DFT results

crystal & space group & system & measured & method & remark & result \\
\hline
ZrTeFI & R3m & on the lattice of ZrTeHI & - & HLE17 & - & harmonic mean of the directional hole effective masses 0.697 m_0 \\
PbZnSeTe & P2/m, no. 10 & - & - & vdW-DF2 & - & formation energy -0.41 eV per atom \\
chalcopyrite cadmium silicon phosphide & - & biaxial ε∥ = -1.5%, (001) plane & - & MACE-MPA-0 (machine-learned potential) & - & V/N 21.8 A^3/atom \\
Ca2AlNbO6 & Fm-3m, no. 225 & - & - & vdW-DF2 & - & average electron effective mass 0.97 m_0 \\
TiFe2CoNi & P4mm, no. 99 & keeping the MnFe2CoNi lattice & - & r2SCAN & - & density of states within about 0.2 eV of the Fermi energy 0.831 states/eV per atom; near-EF spin polarization -46.43 %; maximum local spin moment 2.798 Bohr magnetons \\
ScZrTaO6 & P-31c, no. 163 & keeping the ScTiTaO6 lattice & - & HLE17 & - & harmonic mean of the directional hole effective masses 1.341 m_0 \\
CsCrSb2S7 & C2, no. 5 & - & - & r2SCAN+rVV10 & - & net spin moment 0.27 μB/atom \\
sulphur trioxide & P-421c, no. 114 & under 2 GPa & - & rev-vdW-DF2 & - & average electron effective mass 0.76 m_0 \\
Pt3Ni3Ge4 & Cm, no. 8 & under 2.5 GPa & - & MACE-MPA-0 (machine-learned potential) & - & V/N 14.7 A^3/atom \\
pentacene & P-1, no. 2 & under 0.5 GPa & C22H14 (P-1) at ambient pressure: optical gap 1.78 eV (10 K, reflectance and transmission) & HISS & - & calculated band gap 1.26 eV \\
Ta5MoSi4 & P4/m, no. 83 & - & - & PET-OMat-S (machine-learned potential) & - & elastic stiffness c44 138.3 GPa; Poisson's ratio (Hill) 0.263; isotropic aggregate VP 5.545 km s⁻¹; polycrystalline transverse sound velocity 3.147 km s⁻¹; elastic Debye temperature θD 416.6 K \\
FeCo2Sn & P4/mmm, no. 123 & - & - & RPA@PBEsol & doubtful: it includes the strain energy of another functional's geometry & formation energy 0.02 eV per atom \\
SrV10O15 & Cmce & - & - & GAM & doubtful: the cell isn't fully relaxed & calculated band gap 0.00 eV \\
Ti3VCrN5 & R3m, no. 160 & - & - & HSEsol & doubtful & V/N 9.0 A^3/atom \\
SmCuGe & P4/nmm, no. 129 & - & - & PET-OMat-S (machine-learned potential) & not the ground state; without LO-TO splitting & highest optical phonon frequency at Γ 191 cm⁻¹ \\
C18H4Cl4As4S4 & P-1, no. 2 & - & - & r2SCAN+D3(BJ) & - & maximum first-shell bond length around carbon 1.397 angstrom \\
ZrPtNi3Pd & Cm & Cm order with 42% unlike pairs & - & HSE06 & doubtful: it includes the strain energy of another functional's geometry & ΔE relative to the R3m configuration -5.242 meV per atom \\
Mg2Zn4Se5Te & Cm, no. 8 & - & - & TM & doubtful: it includes the strain energy of another functional's geometry & formation energy -0.74 eV per atom \\
hexagonal mercury(II) oxide & - & biaxial ε∥ = -0.75%, (10-10) plane & - & rev-vdW-DF2 & - & ΔE vs. the undeformed cell 0.525 meV per atom; half-trace of the in-plane stress tensor (compression negative) -0.502 GPa \\
Bi2LaInO6 & R3, no. 146 & - & - & r2SCAN+rVV10 & - & average electron effective mass 0.85 m_0 \\
Si2H7N3O2 & P-1, no. 2 & - & - & mBJ & doubtful & harmonic mean of the directional hole effective masses 5.347 m_0 \\
layered perovskite Sr2MoO4 & - & under +1.2% shear between [110] and [001] & - & r2SCAN+rVV10 & - & density of states within about 0.2 eV of the Fermi energy 0.337 states/eV per atom \\
NiCuIn & Imma, no. 74 & under 4.5 GPa & - & HSE06 & - & density of states within about 0.2 eV of the Fermi energy 0.351 states/eV per atom \\
Mn3Sn2O2 & R-3m, no. 166 & - & - & SCAN & doubtful & V/N 18.0 A^3/atom \\